Computed values

| crystal | space group | case | theory | remark | result | expt. |
|---|---|---|---|---|---|---|
| Cs3SrBiZrTe3 | P2_1 | - | DFT-HSE06 | - | calculated direct gap E_g^dir 2.07 eV | - |
| palladium thorium oxide Pd6ThO8 | Fm-3m | - | SCAN | - | total magnetic moment per atom 0.00 μB/atom | - |
| beryllium aluminum sulfide BeAl2S4 | I-4 | - | DFT-r2SCAN | - | incompressibility 60 GPa | - |
| Be2B3C2N7 | P1 | - | rev-vdW-DF2 | - | calculated band gap 2.60 eV | - |
| Sr3PbHf4Ge4O20 | C2 | - | DFT-r2SCAN | - | theoretical density 6.63 g/cm³; decomposition energy (negative if stable) 2 meV atom⁻¹; cohesive energy per atom 6.19 eV/atom | - |
| cesium magnesium iodide CsMgI3 | P6_3/mmc | - | the static χ⁽²⁾, static, by perturbation theory | - | directional maximum of static d_SHG for like polarizations 0.00 pm/V; powder d_eff in the static limit 0.00 pm/V | - |
| ZrRhCuSn intermetallic | F-43m | - | DFT-HSE06 | - | calculated direct gap E_g^dir 1.54 eV | - |
| vanadium chromium manganese silicide V2CrMnSi | P2_12_12_1 | - | DFT-r2SCAN | - | modulus of elasticity in shear 79 GPa; modulus of elasticity 187 GPa | - |
| cesium silver tantalum telluride Cs2AgTaTe4 | P-1 | - | r2SCAN+rVV10 | - | calculated band gap 1.48 eV | - |
| Lu4SiAsSe2 | I-4m2 | - | DFT-PBEsol | - | modulus of elasticity in shear 58 GPa; modulus of elasticity 140 GPa | - |
| Sc2InC MAX phase | - | - | DFT-r2SCAN | - | theoretical density 4.85 g/cm³; decomposition energy (negative if stable) 4 meV atom⁻¹; cohesive energy per atom 5.20 eV/atom; DOS(E_F) 0.26 per eV per atom | - |
| CsBa2GeO4F | I4/mcm | (100) face | DFT-r2SCAN | - | E_vac − E_VBM 4.24 eV | - |
| tin antimonide Sn5Sb2 | R-3m | - | rev-vdW-DF2 | - | volume per atom 28.2 Å3/atom | - |
| ordered Rb0.75Li0.25F | R-3c | - | DFT-r2SCAN | - | total magnetic moment per atom 0.00 μB/atom | - |
| BaCa6Mg3Sn2Si6O24 | P-3 | - | r2SCAN+rVV10 | - | theoretical density 4.04 g/cm³; cohesive energy per atom 6.06 eV/atom | - |
| Zr2PdPtSn2 intermetallic | P-4m2 | - | DFT-r2SCAN | - | total magnetic moment per atom 0.00 μB/atom | - |
| calcium bismuth tantalum oxide CaBi2Ta2O9 | C2/m | (111) face | r2SCAN+rVV10 | perhaps lowered by a distortion | E_surf 1.24 J/m^2 | - |
| VMnFe5Co intermetallic | C2/m | - | DFT-r2SCAN | - | modulus of elasticity in shear 87 GPa; modulus of elasticity 220 GPa | - |
| AlBAs2 | I-42d | temperature: 300 | DFT-r2SCAN | - | κ_ph ∥ c (300 K, BTE, r2SCAN) 81.37 W m-1 K-1 | - |
| CuAu-type NaBi | - | - | r2SCAN+rVV10 | - | volume per atom 27.6 Å3/atom | - |
| CaLu3CO3 | R3m | - | DFT-r2SCAN | - | ratio of the second-largest to the largest principal plasma energy 1; solar absorption efficiency of a flat surface 59 %; T_vis (daylight, 200 nm thick film) 3 %; quasi-static Q_LSPR (−ε_1/ε_2) at 555 nm 0.00; spectral reflectance at 555 nm 13 %; polarization-dependent reflectance difference (555 nm) 5 points | - |
| sodium magnesium niobium oxide Na2MgNb4O8 | R-3m | - | DFT-HSE06 | - | volume per atom 11.3 Å3/atom | - |
| vanadium rhenium sulfide VReS4 | Pbcm | (001) face | r2SCAN+rVV10 | - | E_surf 0.19 J/m^2 | - |
| Sc6RhN4 | I4/mmm | - | r2SCAN, at 300 K with vibrations | - | V(300 K) from r2SCAN with phonon contributions 13.55 Å3/atom | - |
| copper magnesium niobium oxide Cu2MgNb2O8 | C2/m | - | r2SCAN+U | - | max. atomic moment 0.71 Bohr magnetons; spontaneous magnetization 0.00 T; energy by which FM order is favored over the best competing order -8 meV per magnetic atom | - |
| Zn2Mo5Te12 | Fmm2 | gap: HSE06, wavelength: 365, period: 100, width: 30, height: 150 | Meep, on r2SCAN+rVV10 with the gap of HSE06 | - | polarization extinction ratio (PER) of the wire grid at 365 nm 30.8 dB; transmission of the wire grid at 365 nm 63 % | - |
| güggenite (Cu2MgO3) | - | - | r2SCAN+U | - | volume per atom 9.9 Å3/atom | volume = 9.94 Å³/atom (diffraction) |
| Zn2Si5O12 | P21 | - | DFT-r2SCAN | - | volume per atom 13.6 Å3/atom | - |
| Ti4GeB2N2 | P-6m2 | - | DFT-r2SCAN | - | theoretical density 5.45 g/cm³; decomposition energy (negative if stable) 52 meV atom⁻¹; cohesive energy per atom 6.29 eV/atom; DOS(E_F) 0.48 per eV per atom | - |
| thallium niobium selenide TlNbSe3 | P2_1/c | (001) face | r2SCAN+rVV10 | - | E_surf 0.40 J/m^2 | - |
| CaLu3AlSiO9 | P21/c | - | DFT-r2SCAN | - | modulus of elasticity in shear 75.1 GPa; modulus of elasticity 191 GPa | - |
| NbBO4 | I41/amd | gap: G0W0 | r2SCAN with the gap of G0W0@r2SCAN, with independent particles | - | highest principal refractive index n_max (λ → ∞) 2.28; Wemple–DiDomenico oscillator energy 8.8 eV | - |